DFT results

According to DFT-r2SCAN, TaNbCAs [P-6m2] has a cell parameter a of 3.341 Å and a c of 11.83 Å.
At the DFT-r2SCAN level, palladium substituting for cobalt (PdCo) (13-fold site) in Ti5Co3 [P4/mmm] (1 in 12) shows a cell parameter a of 3.002 Å, a c of 12.74 Å, an average distance from the dopant site to its 13 nearest neighbors of 2.795 Å and an atomic volume change ΔΩ/Ω0 of 1.145 %.
According to DFT-PBEsol, Nb4CrSi3 [I4/mcm] has a cell parameter a of 9.844 Å, a c of 4.884 Å, a volumetric mass density of 7.128 g/cm^3, an average nearest-neighbor distance of 2.533 Å and a closest atom–atom distance of 2.442 Å.
At the DFT-r2SCAN level, O substituting for N (next to 4 Hf and 2 W) in HfW3N2 [P4mm] (1 in 8) shows a cell parameter a of 3.102 Å, a c of 7.849 Å, an average distance from the dopant site to its 6 nearest neighbors of 2.267 Å and an atomic volume change ΔΩ/Ω0 of 0.122 %.
According to DFT-r2SCAN, gallium substituting for zinc (GaZn) in W2Rh9Zn [P4/mmm] (1 in 4) has a cell parameter a of 3.828 Å, a c of 11.45 Å, an average distance from the dopant site to its 12 nearest neighbors of 2.721 Å and an atomic volume change ΔΩ/Ω0 of 0.067 %.
According to r2SCAN+rVV10, W2Se3Te [P-6m2] has a cell parameter a of 3.354 Å and a c of 26.86 Å.
According to DFT-r2SCAN, manganese substituting for iron (MnFe) (site 2 of 4) in TaNb3Fe8 [R3m] (1 in 32) has a cell parameter a of 4.865 Å, a c of 23.88 Å, an average distance from the dopant site to its 6 nearest neighbors of 2.451 Å and an atomic volume change ΔΩ/Ω0 of 0.043 %.
According to DFT-r2SCAN, Zn2SeTe [P3m1] has a cell parameter a of 4.161 Å, a c of 6.838 Å, a volumetric mass density of 5.463 g/cm^3, an average nearest-neighbor distance of 2.505 Å and a mean interatomic distance between zinc and its 4 nearest neighbouring atoms of 2.555 Å.
At the DFT-r2SCAN level, Ta3FeIr4 [Cmmm] shows a cell parameter a of 7.441 Å, a unit cell dimension b of 7.986 Å, a c of 4.138 Å, a volumetric mass density of 18.47 g/cm^3, an average nearest-neighbor distance of 2.670 Å and a mean interatomic distance between iron and its 12 nearest neighbouring atoms of 2.770 Å.
According to DFT-PBEsol, a free-standing 2D crystal of InSbTe2 has a cell parameter a of 4.417 Å, a unit cell dimension b of 4.430 Å and a z_max − z_min of the atomic positions of 9.263 Å.
At the DFT-r2SCAN level, Al4N2PAs [Cm] shows a cell parameter a of 6.049 Å, a unit cell dimension b of 3.482 Å, a c of 11.90 Å, a volumetric mass density of 3.249 g/cm^3, an average nearest-neighbor distance of 2.036 Å and a mean interatomic distance between arsenic and its 4 nearest neighbouring atoms of 2.344 Å.
At the DFT-r2SCAN level, YTaN2 [Pnma] shows a cell parameter a of 5.651 Å, a unit cell dimension b of 3.227 Å, a c of 11.00 Å, a volumetric mass density of 9.862 g/cm^3, an average nearest-neighbor distance of 2.170 Å and a closest atom–atom distance of 2.019 Å.
At the DFT-r2SCAN level, PdNi4In [F-43m] shows a cell parameter a of 6.715 Å.
At the DFT-r2SCAN level, barium substituting for strontium (BaSr) in Sr2IrAuC [P4/mmm] (1 in 12) shows a cell parameter a of 5.519 Å, a c of 3.837 Å, an average distance from the dopant site to its 2 nearest neighbors of 2.860 Å and an atomic volume change ΔΩ/Ω0 of 1.145 %.
At the DFT-r2SCAN level, Pt substituting for Au (14-fold site) in CaY2Au3 [P4/mmm] (1 in 12) shows a cell parameter a of 3.591 Å, a c of 10.75 Å, an average distance from the dopant site to its 14 nearest neighbors of 3.270 Å and an atomic volume change ΔΩ/Ω0 of -0.755 %.
According to DFT-r2SCAN, Co substituting for Mn in Mn2IrN [P-6m2] (1 in 18) has a cell parameter a of 2.651 Å, a c of 6.604 Å, an average distance from the dopant site to its 3 nearest neighbors of 1.968 Å and an atomic volume change ΔΩ/Ω0 of 0.037 %.
According to DFT-r2SCAN, MgNbRuAl [F-43m] has a cell parameter a of 6.280 Å.
In experiments on CsLaCdTe3 (Cmcm), a = 4.639, b = 16.702, c = 12.168 Å (293 K, diffraction, on the paper's own axes). According to DFT-r2SCAN, CsLaCdTe3 [Cmcm] has a cell parameter a of 4.699 Å, a unit cell dimension b of 17.03 Å and a c of 12.31 Å.
According to DFT-PBEsol, Pt substituting for Ni (next to 4 Ir and 8 Ni) in IrNi6Cu [P4/mmm] (1 in 24) has a cell parameter a of 3.583 Å, a c of 6.957 Å, an average distance from the dopant site to its 12 nearest neighbors of 2.568 Å and an atomic volume change ΔΩ/Ω0 of 1.785 %.
At the DFT-r2SCAN level, chromium substituting for germanium (CrGe) in α-germanium telluride [R3m] (12.5% Cr) shows a cell parameter a of 4.176 Å, a c of 10.69 Å, an average distance from the dopant site to its 6 nearest neighbors of 2.935 Å and an atomic volume change ΔΩ/Ω0 of -3.847 %.
According to DFT-r2SCAN, MgPtCuIn [F-43m] has a cell parameter a of 6.380 Å, a volumetric mass density of 10.17 g/cm^3, an average nearest-neighbor distance of 2.763 Å and a closest atom–atom distance of 2.763 Å.
According to DFT-r2SCAN, Ag2PbGeS4 [Ama2] has a cell parameter a of 10.18 Å, a unit cell dimension b of 10.39 Å and a c of 6.895 Å.
According to DFT-PBEsol, AlInN2 [P3m1] has a cell parameter a of 3.307 Å, a c of 5.449 Å, a volumetric mass density of 5.464 g/cm^3, an average nearest-neighbor distance of 1.953 Å and a mean interatomic distance between aluminum and its 4 nearest neighbouring atoms of 1.955 Å.
According to DFT-PBEsol, sulfur substituting for tellurium (STe) in zinc telluride (ZnTe) [P6422] (1 in 12) has a cell parameter a of 4.224 Å, a c of 9.496 Å, an average distance from the dopant site to its 4 nearest neighbors of 2.415 Å and an atomic volume change ΔΩ/Ω0 of -2.806 %.
According to r2SCAN+D3(BJ), Zr2TaSe6 [P-1] has a cell parameter a of 3.669 Å, a unit cell dimension b of 7.672 Å and a c of 8.432 Å.
According to DFT-r2SCAN, Pt3Ni7 [Pmm2] has a cell parameter a of 2.636 Å, a unit cell dimension b of 3.492 Å, a c of 13.23 Å, a volumetric mass density of 13.58 g/cm^3, an average nearest-neighbor distance of 2.475 Å and a closest atom–atom distance of 2.390 Å.
According to DFT-PBEsol, Fe5Si [P4/mmm] has a cell parameter a of 2.788 Å and a c of 8.246 Å.
In experiments on Zr2Si (I4/mcm), a = 6.612, c = 5.294 Å (CuAl2 type (C16), X-ray diffraction). At the DFT-r2SCAN level, dizirconium silicide (Zr2Si) [I4/mcm] shows a cell parameter a of 6.628 Å and a c of 5.298 Å.
At the DFT-r2SCAN level, tin substituting for gallium (SnGa) (site 3 of 4) in CdGa5Al5O16 [Cm] (1 in 5) shows a cell parameter a of 10.31 Å, a unit cell dimension b of 5.907 Å, a c of 9.982 Å, an average distance from the dopant site to its 6 nearest neighbors of 2.093 Å and an atomic volume change ΔΩ/Ω0 of 4.339 %.
According to DFT-PBEsol, K2Cr3O10 [P21/c] has a cell parameter a of 7.443 Å, a unit cell dimension b of 17.63 Å and a c of 9.621 Å.
At the DFT-r2SCAN level, platinum substituting for palladium (PtPd) in CsCl-type PdAl (1 in 16) shows a cell parameter a of 3.052 Å, an average distance from the dopant site to its 8 nearest neighbors of 2.641 Å and an atomic volume change ΔΩ/Ω0 of 0.077 %.
At the DFT-r2SCAN level, palladium substituting for nickel (PdNi) in ZrNi2Si2 [I4/mmm] (1 in 10) shows a cell parameter a of 3.769 Å, a c of 9.708 Å, an average distance from the dopant site to its 4 nearest neighbors of 2.351 Å and an atomic volume change ΔΩ/Ω0 of 1.710 %.